DFT results

cerium monosilicide in Cmcm, orthorhombic | r2SCAN | net moment 0.00 μB/atom; vs experiment: CeSi (orthorhombic FeB-type, Pnma): saturation moment per atom 0.875 μB (single crystal)
MgZnGaS3Cl in Pc, monoclinic | a hybrid's calculation of manganese's light (HSE06 ΔSCF on r2SCAN+U's structure, scaled to measurement) | energy of Mn²⁺'s emission 1.71 eV
cadmium oxyorthosilicate in P4/nmm, tetragonal, (101) slab, differently terminated | r2SCAN (remark: may be polar) | surface energy 1.51 J/m2
MgGaAl2 in P4/mmm, tetragonal | r2SCAN | density 3.58 g/cm³ | energy above competing phases 85 meV/atom | cohesive energy 2.94 eV/atom | states at Fermi level 0.31 per eV per atom
ordered Hf0.5Ti0.5Pd in I4/mmm, tetragonal | r2SCAN | calculated band gap 0.00 eV
AlNbN2 in P63/mmc, hexagonal, V_Al^× | r2SCAN | change of the net moment by a vacancy 0.00 μB
Mg2Ti3N2 in P-3m1, trigonal | r2SCAN | density 3.70 g/cm³ | energy above competing phases 70 meV/atom | cohesive energy 4.99 eV/atom | states at Fermi level 0.43 per eV per atom
tetragonal Sr8Fe8O23 | r2SCAN (remark: the magnetic order is undecided) | net moment 0.41 μB/atom
Sr24MoSi7O7N in P1, triclinic | r2SCAN+rVV10 | volume 25.8 Å³/atom
Pb2Sc14N10S3 in P-6m2, hexagonal | r2SCAN | volume 14.1 Å³/atom
MoRe2PtC2 in P-6m2, hexagonal | r2SCAN | net moment 0.00 μB/atom
Sc2ZrGa in P4/mmm, tetragonal | r2SCAN | energy of formation -0.32 eV/atom